Calculated properties

| formula | symmetry | case | theory | result | measured |
|---|---|---|---|---|---|
| Ba2MnTe3 | Pnma | - | SCAN | highest magnetic moment on any atom 4.31 μ_B; magnetic polarization J 0.00 T; E(lowest non-FM order) − E(FM) -31 meV per magnetic atom | - |
| orthorhombic PtSi | Pnma | - | r²SCAN | cell volume per atom 15.1 Å^3/atom | volume 14.95 Å³/atom (diffraction) |
| Bi8MgGe7Se20 | Cm | spin-unpolarized | r2SCAN+rVV10 | formation energy per atom -0.38 eV atom⁻¹ | - |
| Li4Ba3Si8 | C2/m | - | r2SCAN+rVV10 | shear modulus 36 GPa; tensile modulus 85 GPa | - |
| WMo7 | Im-3m | - | r²SCAN | compression modulus 277 GPa | - |
| Fe4Ni15Si | P4/mmm | - | r²SCAN | cell volume per atom 10.8 Å^3/atom | - |
| SrAg8In4(112) slab | I4/mmm | - | r²SCAN | surface energy 0.57 J m-2 | - |
| Mo3Be2B2 | Immm | - | r²SCAN | crystallographic density Dx 7.64 g/cc; cohesive energy of the solid 5.69 eV atom⁻¹; Fermi-level density of states 0.324 per eV per atom | - |